First-principles data

| Crystal | Space group | Case | Theory | Remark | Computed minimum direct band gap [eV] | observed |
|---|---|---|---|---|---|---|
| stannite Cu2ZnGeSe4 | I-42m | - | PBE0 | - | 1.51 | Cu2ZnGeSe4 (I-4): band gap 1.38 eV (powder, diffuse reflectance) |
| rhombohedral BiFeO3 | R3c | - | r2SCAN+rVV10 | - | 1.92 | - |
| Ba<sub>4</sub>Ga<sub>4</sub>SnSe<sub>12</sub> | P-42<sub>1</sub>c | after r2SCAN+rVV10 structural relaxation | LC-ωPBE | - | 7.10 | band gap 2.16 eV (tetragonal) |
| demicheleite-(I) (BiSI) | Pnma | after r2SCAN+rVV10 structural relaxation | QSGW with the vertex | - | 2.79 | smallest direct gap 1.63 eV (room-temperature photoluminescence peak) |
| CaGa<sub>2</sub>O<sub>4</sub> | Pna2<sub>1</sub> | - | r2SCAN+rVV10 | - | 3.74 | - |
| beta-GeS<sub>2</sub> | - | after r2SCAN+rVV10 structural relaxation | PBEsol-1/2 | - | 3.11 | - |
| CdCl<sub>2</sub> | R-3m | after r2SCAN+rVV10 structural relaxation | HSE06 with spin-orbit coupling | - | 5.10 | band gap 6.4 eV (single crystal, near-normal-incidence reflectance) |
| hexagonal La<sub>2</sub>O<sub>2</sub>S | - | - | HSE06+D3 | - | 4.51 | - |
| Ba<sub>3</sub>Ta<sub>2</sub>Se<sub>9</sub> | P2<sub>1</sub>/c | after r2SCAN+rVV10 structural relaxation | B3LYP | it relaxed far from the starting structure | 2.35 | band gap 1.6 eV (monoclinic Ba3TM2Se9 type, powder, 298 K, UV-vis diffuse reflectance) |
| SrHfO<sub>3</sub> | Pnma | - | rVV10 | - | 4.21 | SrHfO3 (Pnma): band gap 6.1 eV (film, spectroscopic ellipsometry) |
| Rb<sub>2</sub>TeI<sub>6</sub> | Fm-3m | - | r2SCAN0 | - | 2.89 | - |
| tetragonal BaWO<sub>4</sub> | - | based on the r2SCAN crystal structure | G0W0@r2SCAN, plus r2SCAN's shift by spin-orbit coupling | - | 7.38 | - |